Crystal; Space group; Case; lab value; Functional; Remark; Result
WCo4NiSi9; R3m, no. 160; -3.6% strain applied along the [1-100] axis; -; HISS; -; electronic DOS in a window of about ±0.4 eV centered on the Fermi energy 0.243 states/eV per atom
Au2Cu2SnBi; Cmcm, no. 63; -; -; DFT (r2SCAN); -; electronic DOS in a window of about ±0.4 eV centered on the Fermi energy 0.336 states/eV per atom
SbAs3Se6; P21/m; -1.6% uniaxial strain along [100]; -; PET-OMAD-S+D3(BJ) (machine-learned potential); -; cell volume per atom 23 Å3/atom
HfTi2S4Se2; P-3m1, no. 164; -; -; rev-vdW-DF2; -; "power reflection coefficient at 589 nm 37.32 %; 589 nm refractive index 3.238; extinction coefficient at 589 nm 1.644; 193 nm refractive index 1.556; extinction coefficient at 193 nm 1.568"
MgAu2SiS2Se2; C2, no. 5; -; -; DFT (PBEsol); -; compression modulus 30 GPa
PbZn3Te4; R3m; -; -; PET-OMAD-S (machine-learned potential); -; heat of formation -0.3 eV/atom
Au5Cu3; P4/mmm, no. 123; -; -; EAM (force field); -; cell volume per atom 15 Å3/atom
Zr2As2Te; Immm, no. 71; -; -; M11-L; -; electronic DOS in a window of about ±0.2 eV centered on the Fermi energy 0.068 states/eV per atom
Fe6Ga2N; Fm-3m, no. 225; -; -; DFT (PBEsol); -; lowest zone-center optical phonon frequency (negative if imaginary) 140.3 1/cm
Cs2LiRhF6; P-3m1; +1% uniaxial strain along [11-20]; -; DFT (r2SCAN); -; "strain energy per atom 0.031 meV atom⁻¹; tension-positive uniaxial stress 0.361 GPa"
C5H8O3S2; P21/c, no. 14; P = 2 GPa; -; DD-r²SCANH; -; calculated Eg^dir 5.644 eV
stillwellite-type PbBPO5; -; -; -; LAK; -; median of the optical transition energies 10.69 eV
ScAuS2; R-3m, no. 166; -; -; PET-OMat-S (machine-learned potential); -; heat of formation -0.9 eV/atom
Li3Sn; Fm-3m, no. 225; -; -; hybrid DFT (HSE06); -; calculated E_gap 0.0 eV
Ni3Ga; I4/mmm, no. 139; +0.75% strain applied along the [110] axis; -; DFT (PBEsol); -; "mean Fermi speed 1.819 10⁵ m/s; strain energy per atom 0.205 meV atom⁻¹; tension-positive uniaxial stress 1.128 GPa"
SnHg2Zn2Se5; R3m, no. 160; -; -; hybrid DFT (HSE06); -; calculated Eg^dir 0.562 eV
Mg2Zn4Se4TeS; Cm, no. 8; -; -; PET-OMat-S (machine-learned potential); -; cell volume per atom 25 Å3/atom
CdVO3; I4/mcm, no. 140; -; -; WC; doubtful: it includes the strain energy of another functional's geometry; heat of formation -1.9 eV/atom
TiGe; Cmmm, no. 65; at the lattice parameters of TiSi; -; DFT-LDA; doubtful; mean Fermi speed 4.289 10⁵ m/s
Sr3SiN3; R-3, no. 148; -; -; MACE-MPA-0+D3(BJ) (machine-learned potential); -; heat of formation -1.1 eV/atom
bixbyite In2O3; -; under biaxial strain of -0.75% in the (111) plane; "unstrained In2O3 (D5_3, Ia-3): density = 7.179 g/cm³; unstrained In2O3 (bixbyite, Ia-3): a = 10.117 Å"; DFT (r2SCAN); -; "lattice parameter a 10.15 angstrom; theoretical density 7.049 g/cm³; mean NN distance 2.136 angstrom; minimum first-shell coordination distance d_min of In 2.124 angstrom; longest In bond length in the first coordination shell 2.249 angstrom; out-of-plane strain normal to (111) 0.742 %"
PtZn7Ni; Fmm2, no. 42; -; -; WC; -; cell volume per atom 13 Å3/atom
CrMoO6; P4/mmm; -; -; WC; -; electronic DOS in a window of about ±0.2 eV centered on the Fermi energy 0.481 states/eV per atom
Ag7Ge; Fm-3m; -; -; PET-OMAD-S (machine-learned potential); -; heat of formation 0.0 eV/atom
Cu3Co2PtNi2; Fmmm; -; -; DFT (PBEsol); -; heat of formation 0.1 eV/atom
C24H14N2O2S2; P21/c, no. 14; -; -; HSE06+D3; doubtful; harmonic mean of the directional hole effective masses 4.097 m_e
CoGeO3; Cmcm, no. 63; -; -; DFT (PBEsol); not the ground state; heat of formation -1.2 eV/atom
CSe2; Pa-3, no. 205; P = 2 GPa; -; r²SCAN+D3(BJ); -; cell volume per atom 25 Å3/atom
MgTi3Co4; R-3m, no. 166; -; -; DFT (PBEsol); -; heat of formation -0.3 eV/atom
La2Si2O7; C2/m, no. 12; -; La2Si2O7 (monoclinic, P21/c): density = 4.85 g/cm³; DFT (PBEsol); -; "theoretical density 4.628 g/cm³; mean NN distance 1.775 angstrom; lattice parameter a 7.234 angstrom; b-axis length 9.453 angstrom; length of lattice vector c 4.767 angstrom; β (conventional cell) 100.9 °"
C14H8Hg2I4S6; P-1; +2.25% biaxial strain in the (001) plane; unstrained C14H8Hg2I4S6 (P-1): volume = 17.91 Å³/atom (100 K, diffraction); HSE06+D3; -; cell volume per atom 19 Å3/atom
Y2Au2ZnHg2; P-1, no. 2; -; -; DFT (PBEsol); -; "theoretical density 11.75 g/cm³; mean NN distance 2.809 angstrom"